First-principles data

hexagonal Ca3Sr3As4P2 (space group #189) | BEEF-vdW (remark: doubtful: the gap is so narrow that the bands may be inverted) | electron band mass: 0.22 m0
orthorhombic ordered Mg0.2Cd0.2Zn0.6Te (space group #44), (100) slab, 8.8 Å film | DFT (PBEsol) | conduction band minimum below the vacuum level: 3.53 eV
L10 CdPd, (110) slab, 10.6 Å film | DFT (PBEsol) | calculated bandgap: 0.00 eV
Co4Fe3, film with its surfaces parallel to the (001) planes, about 10 Å thick ({100} on the underlying cubic axes) | r2SCAN meta-GGA | average DOS within approximately ±0.2 eV of the Fermi level: 0.459 states/eV per atom | degree of spin polarisation around E_F: -38.67 % | max. atomic spin moment m_s: 2.991 μB
Ba7Bi3O2 (space group I4/mmm), W substituting for Bi (9-fold site), 1 in 6 | r2SCAN+SOC (remark: doubtful: it includes the strain energy of another functional's geometry) | ΔE_sub: 7.69 eV
triclinic ZnAg2BaF8 (space group #2), neutral V_Ag center, 36-atom cell | r2SCAN meta-GGA | average DOS within approximately ±0.4 eV of the Fermi level: 0.346 states/eV per atom
tetragonal ZnPt2CaSi (space group #129), neutral Zn_i center, 30-atom cell, from the pure elements | DFT (PBEsol) | defect formation enthalpy ΔH_f: 1.73 eV
tetragonal ordered PbS0.2Se0.4Te0.4 (space group #107), (110) slab, 8.8 Å film | HSE06 hybrid DFT | calculated bandgap: 1.38 eV
ScZr2Zn6, (10-10) film, about 13 Å thick ({11-20} on the underlying hexagonal axes), with In for the outermost Zn | HISS | calculated bandgap: 0.00 eV
trigonal U2PN2 (space group #164) | DFT-LDA | average DOS within approximately ±0.2 eV of the Fermi level: 1.813 states/eV per atom | degree of spin polarisation around E_F: 27.74 % | max. atomic spin moment m_s: 0.369 μB; vs lab value: ordered moment 1.7 μB (for U, 4 K, neutron diffraction)
Hf3S2SeTe3, neutral V_S center in a sheet, 36-atom cell | r2SCAN meta-GGA (remark: doubtful) | work function Φ: 4.41 eV
tetragonal AlCuAg (space group #107) | MACE-MPA-0 (machine-learned potential) | formation energy: -0.10 eV/atom